Computed values

ZrAl₂BaO₆ [R32] was studied in DFT-PBE, where its average volume per atom equals 11.2 Å³ per atom.
Within DFT-PBEsol, NiCoGe₄ [R-3m] (uniaxial strain ε = -1% along [0001]) is found to have an average volume per atom of 14.7 Å³ per atom.
wurtzite GaAs [P63mc] (+2.4% uniaxial strain along [11-20]) was studied in Tersoff (force field), where its average volume per atom equals 22.8 Å³ per atom. As measured, unstrained GaAs (F-43m) has a volume of 22.59 Å³/atom (diffraction).
Within PET-OMat-S (machine-learned potential), Mg₂SSe [R-3m] ((11-20) in-plane biaxial strain of +1.2%) is found to have an average volume per atom of 19.7 Å³ per atom.
Within MACE-MPA-0 (machine-learned potential), Mo₂WTaGe₄Si₄ [Imm2] (pressure: 20 GPa) is found to have an average volume per atom of 13.5 Å³ per atom.
Within CHGNet 0.3.0 (machine-learned potential), Cu₃LaBa₂O₇ [Pmmm] is found to have an average volume per atom of 14.2 Å³ per atom.
Within SevenNet-l3i5 (machine-learned potential), V₂CuSe₄ [Fd-3m] (remark: not the ground state) is found to have an average volume per atom of 20.0 Å³ per atom.
WSe3 [P4/nmm] was studied in DFT-PBEsol, where its average volume per atom equals 33.5 Å³ per atom.